{"formula": "CrCoI4", "sg": "Cmmm", "case": "at 2 GPa", "xc": "LDA", "density of states within about 0.2 eV of the Fermi level [states/eV per atom]": 0.891, "spin polarisation near the Fermi level [%]": 86.69, "largest spin moment on one atom [μB]": 3.124}
{"formula": "trigonal HfSi5C6", "sg": "P3m1, no. 156", "xc": "GFN1-xTB (tight binding)", "elastic constant C33 [GPa]": 358.6, "elastic constant C44 [GPa]": 4.26}
{"formula": "NbWS4", "case": "sheet, +2.4% biaxial strain in its plane", "xc": "GFN1-xTB (tight binding)", "density of states within about 0.2 eV of the Fermi level [states/eV per atom]": 0.898, "energy relative to the unstrained cell [meV/atom]": 11.32, "mean in-plane stress, positive in tension [N/m]": 2.163}
{"formula": "tetra-auricupride (AuCu)", "case": "under 1.5 GPa", "xc": "PBE", "lattice constant a [Å]": 2.867, "lattice constant c [Å]": 3.613, "density [g/cm³]": 14.57, "mean distance to the nearest neighbour [Å]": 2.715, "shortest distance from Au to its first shell of neighbours [Å]": 2.715, "longest distance from Au to its first shell of neighbours [Å]": 2.867, "observed": "AuCu (tetra-auricupride, P4/mmm) at ambient pressure: density = 15.03 g/cm³; AuCu (P4/mmm) at ambient pressure: a = 2.8, c = 3.67 Å (X-ray diffraction)"}